Task: estimate the r2SCAN result for Al₄S₄SeTe (space group Imm2, No. 44).
Answer: static dielectric constant 7.0

Task: estimate the LDA result for I₂Se₂Zr (space group C2/m, No. 12).
Answer: mean electron effective mass 0.67 electron masses

Q: What does QSGW give for LiGaSeS (space group I212121) (+1.5% biaxial strain in the (001) plane)?
A: The theoretical smallest direct gap is 4.689 eV.

Q: What does HSE06 give for Ba₃S₂Se₄Sr₃ (space group Cm, No. 8)?
A: The formation energy is -2.27 eV per atom.

Task: estimate the PBEsol result for elpasolite Cl₆Cs₂LiY (space group Fm3̄m, No. 225).
Answer: volume 27.8 Å³ per atom
Measurements on it find a volume of 28.82 Å³/atom (diffraction).

Task: estimate the r2SCAN0 result for BeHg2STe2 (space group P3m1).
Answer: theoretical smallest direct gap 1.229 eV

Task: estimate the PBE0 result for RbKNaP (space group F-43m).
Answer: theoretical smallest direct gap 2.201 eV

Task: estimate the optB88-vdW result for BaRh3B2 (space group P6/mmm) (+2% biaxial strain in the (0001) plane).
Answer: volume 14.8 Å³ per atom

Task: estimate the HSEsol result for SnCdTe2 (space group P3m1).
Answer: theoretical smallest direct gap 1.435 eV

Task: estimate the r2SCAN+SOC result for CaScCu2Si2 (space group P-3m1).
Answer: volume 17.6 Å³ per atom

Q: What does PBEsol give for Sr2ScNbO6 (space group Fm-3m) (remark: without LO-TO splitting)?
A: The highest zone-center phonon frequency is 853 cm⁻¹.

Q: What does r2SCAN give for RhTi₂ (space group I4/mmm, No. 139)?
A: The elastic constant C13 is 120.8 GPa, the elastic constant C33 is 250.3 GPa, the elastic constant C44 is 101.8 GPa, the Poisson's ratio (Hill average) is 0.277, the longitudinal speed of sound in a polycrystal is 6.392 km/s and the transverse speed of sound in a polycrystal is 3.549 km/s.